crystal	symmetry	system	experimental value	method	remark	result
tetragonal Rb3PtO4	#139	neutral V_O center, simulation box of 32 atoms	-	HSE06 hybrid DFT	doubtful: the run may have ended in a false, metastable or unconverged electronic or spin state	density of states N(E) averaged over approximately EF ± 0.4 eV 0.477 states/eV per atom
tetragonal Sc4Ge2O	#139	In_Ge center, 1 of 10 replaced	-	HSE06 hybrid DFT	-	density of states N(E) averaged over approximately EF ± 0.4 eV 0.590 states/eV per atom
monoclinic Zr7ScPb8	#8	-	-	DFT (PBEsol)	-	density of states N(E) averaged over approximately EF ± 0.4 eV 0.472 states/eV per atom; ScPb–ZrPb mixing energy (Pnma endmembers as reference) -0.774 meV per atom
GaAl2N2P	P3m1	(11-20) surface, 6.7 Å film	-	r2SCAN meta-GGA	-	conduction band minimum below the vacuum level 3.84 eV
monoclinic ordered AlAs0.4Sb0.6(010) slab	#8	8.4 Å slab	-	DFT (PBEsol)	-	conduction band minimum below the vacuum level 4.28 eV
ZrPd6Si4	P-6m2	In substituting for Pd (4-fold site), 1 in 18	-	optPBE-vdW	-	density of states N(E) averaged over approximately EF ± 0.4 eV 0.386 states/eV per atom
monoclinic ZrTi3Co2Ni2Ge4	#6	-	-	HSE06 hybrid DFT	-	computed E_gap 0.00 eV
tetragonal Ag2AlBO4	#82	Pb_Al center, 1 of 4 replaced	-	vdW-DF2	-	total spin magnetic moment of the cell 0.918 μB; maximum atom-resolved spin moment 0.109 μB
hexagonal KLaO2	#194	neutral V_K center, 32-atom simulation cell, with respect to the elemental phases	-	DFT (PBEsol)	-	E_f 3.31 eV
tetragonal PtAu3(100) slab	#139	10.3 Å slab	-	BEEF-vdW	doubtful: it includes the strain energy of another functional's geometry	surface energy σ 1.09 J/m2
tetragonal KNaMoO2F4	#129	-	-	HISS	-	computed smallest direct gap 4.292 eV
tetragonal InGaAl2P4(100) slab	#121	8.4 Å slab	-	r2SCAN meta-GGA	-	ionisation energy 5.56 eV
trigonal KCdSbCl6(11-20) slab	#149	10.3 Å slab	-	N12	-	computed E_gap 3.35 eV
orthorhombic ordered W0.5Mo0.5S2	#38	substitutional vanadium impurity at the W site, V doping level: 16.7%	undoped W0.5Mo0.5S2 (alloy, P63/mmc): band gap = 1.4 eV (photoluminescence at ambient conditions)	DFT-LDA	-	computed largest spacing between adjacent energy levels near the Fermi level 0.790 eV; computed ε(lowest unoccupied) − ε(highest occupied) 0.000 eV
tetragonal GdCuGa3(100) slab	#107	8.2 Å slab	-	PBEsol+U	-	computed E_gap 0.00 eV
orthorhombic tantala	#65	Mo_Ta center, Mo doping level: 12.5%	-	PBEsol+DMFT	-	largest long-lived d-shell local moment in the paramagnetic state 0.900 μB; maximum instantaneous local moment of a d shell 1.655 μB